- berndtite (SnS₂) (P-3m1, trigonal), atomically thin sheet, 4L: DFT (LDA) ionisation energy 6.6 eV [experiment: SnS2 (P-3m1): ionisation energy = 6.44 eV (single crystal, 300 K, slight surface contamination, possible band bending, XPS)]
- orthorhombic SnSe (Pnma, orthorhombic), atomically thin sheet, 4L: rev-vdW-DF2 ionisation energy 4.6 eV [experiment: SnSe (orthorhombic (GeS-type, Pnma)): ionisation energy = 4.92 eV ((100) face, XPS secondary cut-off)]
- wurtzite MgO (10-10), 17.2 Å slab: DFT-PBEsol ionisation energy 5.5 eV [experiment: MgO (Fm-3m): ionisation energy = 6.7 eV (MIES)]
- Ga6SeS5, sheet: DFT-PBE (remark: doubtful) ionisation energy 5.9 eV